First-principles data

| Formula | Space group | Case | measured | Theory | Calculated bandgap [eV] |
|---|---|---|---|---|---|
| GaIn2ScN4 | P3m1, No. 156 | - | - | PBEsol | 0.9 |
| chalcopyrite GaCuSe2 | I-42d, No. 122 | - | band gap = 1.67 eV (chalcopyrite, direct) | HISS | 1.8 |
| PtRh2 | Immm, No. 71 | - | - | HISS | 0.0 |
| Al4In2P3As3 | P3m1, No. 156 | - | - | LDA | 1.2 |
| Mg2Cd5STe6 | R3m | +2.4% biaxial strain in the (0001) plane, other dimensions held | - | MS-PBEl | 0.7 |
| Rh3Zn | P-6m2, No. 187 | - | - | HSE03 | 0.0 |
| SnMgBr6 | R-3, No. 148 | biaxially strained by -1.5% in the (0001) plane | - | GW (G0W0@HSE06) | 3.2 |
| InScLuF7 | Amm2, No. 38 | - | - | PBEsol | 4.0 |
| ordered PbS0.5Se0.5 | R-3m, No. 166 | - | PbS0.5Se0.5 (alloy, Fm-3m): band gap = 0.33 eV (300 K) | mBJ | 1.0 |
| SnBa2O4 | Pbam, No. 55 | - | - | DD-RSH-CAM | 4.9 |
| VSrNO2 | Ima2, No. 46 | - | - | HSE06 | 2.9 |
| Zn4SeS2Te | Cm, No. 8 | +3.6% [100] uniaxial strain | - | HSE06 | 1.5 |